DFT results

fcc Ag
functional: r2SCAN meta-GGA
average electron speed at the Fermi level: 14.66 10⁵ m/s
polycrystalline shear modulus in the Voigt-Reuss-Hill approximation: 30.43 GPa
Hill-averaged Young's modulus: 83.28 GPa
C11: 126.7 GPa
C12: 94.47 GPa
C44: 46.49 GPa
experiment: shear modulus 29 GPa (fcc), Young's modulus 82.7 GPa (293 K, isotropic aggregate), C11 124 GPa (single crystal, 300 K), C12 93.4 GPa (A1, single crystal, 298 K, adiabatic), C44 46 GPa (cubic, single crystal, 298 K)

Cr2OTeCl2 [Pmm2]
functional: DFT (PBE)
remark: doubtful: it includes the strain energy of another functional's geometry
formation enthalpy: -0.89 eV/atom

InGaP₂ [P3m1], -2.25% (101̄0) biaxial strain
functional: r2SCAN meta-GGA
directionally averaged hole effective mass (harmonic mean): 0.224 m_0

C, isolated sheet, uniaxially strained by +3% along a shortest lattice vector, transverse dimensions unchanged
functional: DFT-LDA
remark: without LO-TO splitting
highest-frequency Γ mode without LO–TO splitting: 1529 1/cm

TiC [P6₃/mmc]
functional: DFT-LDA
formation enthalpy: -0.63 eV/atom
experiment: TiC (Fm-3m): formation enthalpy -0.9561 eV/atom (298 K)

KCu₃MnS₄ [P4̄3m]
functional: DFT (PBEsol)
DOS near EF (about ±0.2 eV): 0.586 states/eV per atom
spin polarisation of the electronic states near the Fermi level: 100 %
largest on-site spin moment: 2.566 Bohr magnetons

chalcopyrite CdGeAs₂
functional: DFT-LDA
atomic volume: 24.3 Å3/atom

Mo₄SSe₇ [P3m1]
functional: DFT-LDA
calculated band gap: 0.52 eV

CoNi2Al3 [P4/mmm], +1% biaxial strain in the (001) plane
functional: DFT (PBEsol)
net spin moment: 0.06 μ_B/atom

Ba₃Zr₃In₂C₂ [P4̄m2]
functional: r2SCAN meta-GGA
crystallographic density Dx: 6.001 g/cm3
avg. NN distance rNN: 2.651 Å
lattice constant a: 4.924 Å
unit cell dimension c: 10.72 Å
avg. NN distance at the Ba site (2 neighbors): 2.786 Å

InGa₃Al₂N₆ [Cm]
functional: r2SCAN meta-GGA
directionally averaged hole effective mass (harmonic mean): 0.656 m_0

TiCrC₂ [R3̄m], -0.8% (0001) biaxial strain
functional: DFT (PBEsol)
atomic volume: 8.8 Å3/atom

Hf4CAs4 [I4/mmm], on the lattice of Hf4CP4
functional: DFT (PBE)
calculated band gap: 0.00 eV

InS, isolated sheet, εyy = +1.6%, other strain components zero, y in-plane and ⊥ shortest lattice vector
functional: r2SCAN+D4
calculated minimum direct energy gap: 2.069 eV

zinc-blende ZnO, uniaxial strain ∥ [111]: +1.6%, transverse dimensions constant
functional: PET-MAD-S 1.6+D3(BJ) (machine-learned potential)
E_strain: 2.164 meV per atom
applied uniaxial stress (σ > 0 for tension): 3.748 GPa

SnSiGe [Cm], +1.6% biaxial strain parallel to (100), zero out-of-plane strain
functional: GFN1-xTB (tight binding)
E_strain: 6.531 meV per atom
mean biaxial stress (tension positive): 2.384 GPa

alpha-NaAlO2 [R-3m], -1.2% biaxial strain in the (0001) plane
functional: DFT (PBE)
calculated band gap: 4.88 eV

Mg₂HfTiO₆ [I4/m]
functional: DFT (PBEsol)
remark: doubtful
directionally averaged hole effective mass (harmonic mean): 0.693 m_0

WReS₂Te₂ [P6̄m2]
functional: PBE+D3(BJ)
atomic volume: 20.8 Å3/atom

SiGe [Cm], ε_[100] = -3%, uniaxial
functional: DFT-LDA
lattice constant a: 14.04 Å
lattice constant b: 3.905 Å
unit cell dimension c: 9.375 Å
crystallographic density Dx: 4.063 g/cm3
avg. NN distance rNN: 2.350 Å
shortest Si–neighbor distance in the first coordination shell: 2.327 Å

MoTi₃Si₂Ge₂ [Pmm2]
functional: DFT (PBE)
DOS near EF (about ±0.2 eV): 0.531 states/eV per atom

wurtzite ZnSe [P63mc], +0.75% biaxial strain in the (0001) plane
functional: PBE+D3(BJ)
atomic volume: 22.9 Å3/atom
experiment: unstrained ZnSe (P63mc): volume 22.39 Å³/atom (diffraction)

VSn₃S₈ [P2/m], ε_[100] = +1.5%, uniaxial
functional: r2SCAN+rVV10
net spin moment: 0.08 μ_B/atom

diopside (CaMgSi₂O₆) [C2/c], +1% (001) biaxial strain
functional: r2SCAN meta-GGA
atomic volume: 11.2 Å3/atom
experiment: unstrained CaMgSi2O6 (C2/c): volume 10.96 Å³/atom (297 K, diffraction)

GaYN₂ [P4/mmm]
functional: DFT-LDA
remark: doubtful: it includes the strain energy of another functional's geometry
formation enthalpy: -0.99 eV/atom

In₃GaO₆ [R3̄]
functional: DFT (PBE)
crystallographic density Dx: 6.862 g/cm3
avg. NN distance rNN: 2.078 Å
lattice constant a: 5.438 Å
unit cell dimension c: 28.92 Å

Ag₂CeAs₂ [P3̄m1], -1.5% biaxial strain parallel to (101̄0), zero out-of-plane strain
functional: DFT (PBE)
E_strain: 6.060 meV per atom
mean biaxial stress (tension positive): -2.811 GPa

RbBr [Pm3̄m]
functional: DFT (PBEsol)
average electronic part of the relative permittivity: 2.998
polarization-averaged long-wavelength refractive index: 1.731
birefringence (ne − no): 0.000
experiment: RbBr (Fm-3m): electronic permittivity 2.36, refractive index 1.52 (at 10600 nm)

Pb2HfTiO6 [Pmm2], -2% biaxial strain in the (001) plane
functional: DFT (PBE)
distance from O to its farthest first-shell neighbor: 2.080 Å
strain perpendicular to the (001) plane: 5.496 %

Na₄Br₃Cl [Pm3̄m]
functional: PET-OMAD-S+D3(BJ) (machine-learned potential)
atomic volume: 23.7 Å3/atom

LiI [Fm-3m]
functional: r2SCAN meta-GGA
melting temperature Tm: 582.5 K
experiment: melting point 742 K (evaluated literature value)

NaBaIn₂GaP₄ [P4̄2m], ε_[001] = -4.5%, uniaxial
functional: DFT (PBE)
remark: doubtful
DOS near EF (about ±0.2 eV): 0.050 states/eV per atom